Computed values

Task: estimate the DFT (LDA) result for Cd6ZnS7 (cadmium zinc sulfide) (space group I-4m2).
Answer: lattice parameter a 4.023 angstrom, cell parameter along the c axis 40.16 angstrom, calculated density 4.926 g/cc, ⟨d_NN⟩ 2.460 angstrom, minimum first-shell distance around Cd 2.494 angstrom and maximum first-shell Cd–neighbour separation r_max 2.497 angstrom

Task: estimate the DFT-PBEsol result for sodium acid fluoride (space group R-3m) (remark: doubtful).
Answer: lattice parameter a 3.464 angstrom
Measurements on NaHF2 (R-3m) find a = 3.5 Å (F5_1 type).

Q: What does DFT-PBEsol give for ZrMoP (space group P-62m) (+0.8% biaxial strain in the (0001) plane)?
A: The lattice parameter a is 6.936 angstrom, the cell parameter along the c axis is 3.396 angstrom, the calculated density is 7.681 g/cc, the ⟨d_NN⟩ is 2.572 angstrom, the minimum first-shell distance around Zr is 2.709 angstrom and the maximum first-shell Zr–neighbour separation r_max is 2.980 angstrom.

Q: What does DFT-PBEsol give for ordered Mg0.5Zn0.5O (space group Amm2)?
A: The lattice parameter a is 4.244 angstrom, the b-axis lattice constant is 4.245 angstrom, the cell parameter along the c axis is 12.72 angstrom, the calculated density is 5.291 g/cc, the ⟨d_NN⟩ is 2.110 angstrom and the shortest Zn–X distance (X any atom) is 2.122 angstrom.

Q: What does DFT-PBE give for Au9Ag2CuIn3 intermetallic (space group P3m1)?
A: The lattice parameter a is 4.616 angstrom, the cell parameter along the c axis is 17.00 angstrom, the calculated density is 12.69 g/cc and the ⟨d_NN⟩ is 2.742 angstrom.

Task: estimate the DFT (LDA) result for MgMn2Se4 (magnesium manganese selenide) (space group Fd-3m) (ISPIN = 1).
Answer: lattice parameter a 10.21 angstrom, calculated density 5.622 g/cc and ⟨d_NN⟩ 2.414 angstrom

Q: What does DFT-PBEsol give for MoReS6 (molybdenum rhenium sulfide) (space group P4/m) (under an applied pressure of 6 GPa)?
A: The lattice parameter a is 5.867 angstrom, the cell parameter along the c axis is 4.500 angstrom, the calculated density is 5.087 g/cc, the ⟨d_NN⟩ is 2.161 angstrom, the minimum first-shell distance around Mo is 2.250 angstrom and the maximum first-shell Mo–neighbour separation r_max is 2.317 angstrom.

Q: What does DFT-PBEsol give for GeSiCSn (space group P3m1) (-1% biaxial strain in the (0001) plane)?
A: The lattice parameter a is 3.668 angstrom, the cell parameter along the c axis is 6.192 angstrom, the calculated density is 5.328 g/cc, the ⟨d_NN⟩ is 2.091 angstrom, the minimum first-shell distance around Sn is 2.237 angstrom and the maximum first-shell Sn–neighbour separation r_max is 2.237 angstrom.

Task: estimate the DFT-r2SCAN result for RuPt (space group P-6m2) (+3% biaxial strain in the (11-20) plane).
Answer: lattice parameter a 2.800 angstrom, cell parameter along the c axis 4.538 angstrom, calculated density 16.42 g/cc, ⟨d_NN⟩ 2.686 angstrom, minimum first-shell distance around Pt 2.686 angstrom and maximum first-shell Pt–neighbour separation r_max 2.800 angstrom

Task: estimate the DFT-PBE result for InGaAl3As5 (indium gallium aluminum arsenide) (space group R3m) (+1.5% (0001) biaxial strain).
Answer: lattice parameter a 4.178 angstrom, cell parameter along the c axis 50.12 angstrom, calculated density 4.209 g/cc, ⟨d_NN⟩ 2.501 angstrom, minimum first-shell distance around Al 2.482 angstrom and maximum first-shell Al–neighbour separation r_max 2.534 angstrom

Q: What does DFT-PBE give for Y2Ga2AlInN6 (space group P1) (-0.8% (001) biaxial strain)?
A: The lattice parameter a is 6.001 angstrom, the b-axis lattice constant is 7.986 angstrom, the cell parameter along the c axis is 8.091 angstrom, the calculated density is 5.394 g/cc, the ⟨d_NN⟩ is 2.005 angstrom and the minimum first-shell distance around Ga is 1.933 angstrom.

Task: estimate the DFT (LDA) result for half-Heusler LiAuSb.
Answer: lattice parameter a 6.261 angstrom, calculated density 8.812 g/cc and ⟨d_NN⟩ 2.711 angstrom
Experimentally, it has a = 6.328 Å (ordered ternary Zintl phase, fcc).

Q: What does DFT-PBEsol give for Fe2Co3Ni3 intermetallic (space group P4mm) (under uniaxial strain of -0.5% in the [001] direction)?
A: The lattice parameter a is 3.493 angstrom, the cell parameter along the c axis is 6.926 angstrom, the calculated density is 9.129 g/cc, the ⟨d_NN⟩ is 2.450 angstrom, the minimum first-shell distance around Fe is 2.438 angstrom and the maximum first-shell Fe–neighbour separation r_max is 2.480 angstrom.

Q: What does DFT-PBE give for FePt2Ni (space group P4/mmm) (at 3 GPa)?
A: The lattice parameter a is 3.848 angstrom, the cell parameter along the c axis is 3.663 angstrom, the calculated density is 15.45 g/cc, the ⟨d_NN⟩ is 2.656 angstrom, the minimum first-shell distance around Ni is 2.656 angstrom and the maximum first-shell Ni–neighbour separation r_max is 2.721 angstrom.
In the lab, FePt2Ni (ferronickelplatinum, P4/mmm) at ambient pressure shows a = 3.871, c = 3.635 Å and a density of 15.39 g/cm³.

Task: estimate the DFT-PBEsol result for ordered W0.75Mo0.25C (space group Imm2) (under uniaxial strain of -1.5% in the [100] direction).
Answer: lattice parameter a 2.855 angstrom, b-axis lattice constant 11.31 angstrom, cell parameter along the c axis 5.039 angstrom, calculated density 14.20 g/cc, ⟨d_NN⟩ 2.179 angstrom and minimum first-shell distance around C 2.178 angstrom

Q: What does PBE+U give for Rb2KFeO3 (rubidium potassium iron oxide) (space group C2/m)?
A: The lattice parameter a is 7.257 angstrom, the b-axis lattice constant is 11.47 angstrom, the cell parameter along the c axis is 7.106 angstrom and the β (conventional cell) is 103.3 degrees.

Task: estimate the DFT-r2SCAN result for TaMoCSi (space group R3m) (+1.6% (0001) biaxial strain).
Answer: lattice parameter a 3.156 angstrom, cell parameter along the c axis 19.06 angstrom, calculated density 9.609 g/cc, ⟨d_NN⟩ 2.279 angstrom, minimum first-shell distance around Mo 2.127 angstrom and maximum first-shell Mo–neighbour separation r_max 2.127 angstrom

Q: What does DFT-PBE give for ordered Ta0.5Nb0.5C (space group P-6m2) (+0.75% (0001) biaxial strain)?
A: The lattice parameter a is 3.078 angstrom, the cell parameter along the c axis is 11.48 angstrom, the calculated density is 10.51 g/cc, the ⟨d_NN⟩ is 2.280 angstrom, the minimum first-shell distance around Ta is 2.277 angstrom and the maximum first-shell Ta–neighbour separation r_max is 2.287 angstrom.

Q: What does DFT-PBEsol give for ZrTiNbN3 (zirconium titanium niobium nitride) (space group Imm2) (-2.4% (001) biaxial strain)?
A: The lattice parameter a is 3.017 angstrom, the b-axis lattice constant is 4.288 angstrom, the cell parameter along the c axis is 9.517 angstrom, the calculated density is 7.392 g/cc, the ⟨d_NN⟩ is 2.127 angstrom and the minimum first-shell distance around Ti is 2.088 angstrom.

Q: What does DFT-PBEsol give for Ir2CoAl3 (space group C2/m) (-2.4% uniaxial strain along [010])?
A: The lattice parameter a is 12.44 angstrom, the b-axis lattice constant is 4.059 angstrom, the cell parameter along the c axis is 7.322 angstrom, the calculated density is 11.45 g/cc, the ⟨d_NN⟩ is 2.511 angstrom and the minimum first-shell distance around Al is 2.497 angstrom.

Q: What does DFT-PBE give for CuPt-ordered In0.5Ga0.5Sb (space group R3m) (under uniaxial strain of -1.2% in the [0001] direction)?
A: The lattice parameter a is 4.559 angstrom, the cell parameter along the c axis is 22.04 angstrom, the calculated density is 5.376 g/cc, the ⟨d_NN⟩ is 2.732 angstrom, the minimum first-shell distance around In is 2.820 angstrom and the maximum first-shell In–neighbour separation r_max is 2.850 angstrom.

Task: estimate the DFT-r2SCAN result for HfTiCSi (space group R3m) (+4.5% (0001) biaxial strain).
Answer: lattice parameter a 3.326 angstrom, cell parameter along the c axis 18.75 angstrom, calculated density 7.388 g/cc, ⟨d_NN⟩ 2.355 angstrom, minimum first-shell distance around Ti 2.234 angstrom and maximum first-shell Ti–neighbour separation r_max 2.234 angstrom

Task: estimate the DFT-PBE result for ordered CdSe0.5Te0.5 (space group R3m) (+1.2% (0001) biaxial strain).
Answer: lattice parameter a 4.587 angstrom, cell parameter along the c axis 21.99 angstrom, calculated density 5.362 g/cc, ⟨d_NN⟩ 2.740 angstrom, minimum first-shell distance around Cd 2.682 angstrom and maximum first-shell Cd–neighbour separation r_max 2.864 angstrom

Task: estimate the rVV10 result for monoclinic germanium monophosphide.
Answer: lattice parameter a 15.51 angstrom, b-axis lattice constant 3.716 angstrom, cell parameter along the c axis 9.355 angstrom, calculated density 3.903 g/cc, ⟨d_NN⟩ 2.393 angstrom and β (conventional cell) 101.2 degrees
As measured, it has a = 15.195, b = 3.634, c = 9.194 Å (single crystal, single-crystal X-ray diffraction, on the paper's own axes). As measured, GeP (tetragonal high-pressure phase (distorted NaCl), quenched, I4mm) has a density of 4.9 g/cm³ (X-ray density).

Task: estimate the DFT (LDA) result for KLaTi2O6 (potassium lanthanum titanium oxide) (space group P4/mmm) (ordering with P4/mmm symmetry, 67% of pairs unlike).
Answer: lattice parameter a 3.866 angstrom, cell parameter along the c axis 7.687 angstrom, calculated density 5.345 g/cc and ⟨d_NN⟩ 2.082 angstrom

Task: estimate the DFT-PBEsol result for Ag5CuSn2 intermetallic (space group P21/m).
Answer: lattice parameter a 7.751 angstrom, b-axis lattice constant 4.682 angstrom, cell parameter along the c axis 7.793 angstrom, calculated density 9.980 g/cc, ⟨d_NN⟩ 2.846 angstrom and β (conventional cell) 98.55 degrees

Task: estimate the DFT-PBEsol result for W4MoN5 (space group P-6m2) (-1.6% biaxial strain in the (0001) plane).
Answer: lattice parameter a 2.801 angstrom, cell parameter along the c axis 14.53 angstrom, calculated density 15.16 g/cc, ⟨d_NN⟩ 2.163 angstrom, minimum first-shell distance around W 2.138 angstrom and maximum first-shell W–neighbour separation r_max 2.180 angstrom

Task: estimate the DFT-r2SCAN result for ZrCo6Ge3Si3 (space group P-6m2) (under an applied pressure of 6 GPa).
Answer: lattice parameter a 4.890 angstrom, cell parameter along the c axis 7.554 angstrom, calculated density 7.930 g/cc, ⟨d_NN⟩ 2.360 angstrom, minimum first-shell distance around Zr 2.596 angstrom and maximum first-shell Zr–neighbour separation r_max 3.113 angstrom

Task: estimate the PBE+U result for lead cobalt tungstate (space group C2/m).
Answer: lattice parameter a 9.849 angstrom, b-axis lattice constant 5.728 angstrom, cell parameter along the c axis 5.788 angstrom and β (conventional cell) 125.7 degrees
In experiments on it, b = 5.678 Å (250 K, neutron powder diffraction, on the paper's own axes).

Task: estimate the DFT-r2SCAN result for α-aluminium.
Answer: lattice parameter a 3.989 angstrom, calculated density 2.823 g/cc, ⟨d_NN⟩ 2.821 angstrom, minimum first-shell distance around Al 2.821 angstrom and maximum first-shell Al–neighbour separation r_max 2.821 angstrom
As measured, it has a = 4.05 Å (fcc, 298 K, X-ray diffraction) and a density of 2.702 g/cm³ (cubic).

Task: estimate the DFT-r2SCAN result for TeMoO6 (space group P4/mbm).
Answer: lattice parameter a 5.212 angstrom, cell parameter along the c axis 7.558 angstrom, calculated density 5.169 g/cc, ⟨d_NN⟩ 1.894 angstrom, minimum first-shell distance around Te 1.889 angstrom and maximum first-shell Te–neighbour separation r_max 1.907 angstrom

Q: What does DFT-PBEsol give for Nb3V2N5 (space group R-3m) (at 4 GPa)?
A: The lattice parameter a is 3.007 angstrom, the cell parameter along the c axis is 36.73 angstrom, the calculated density is 7.804 g/cc, the ⟨d_NN⟩ is 2.105 angstrom, the minimum first-shell distance around Nb is 2.165 angstrom and the maximum first-shell Nb–neighbour separation r_max is 2.169 angstrom.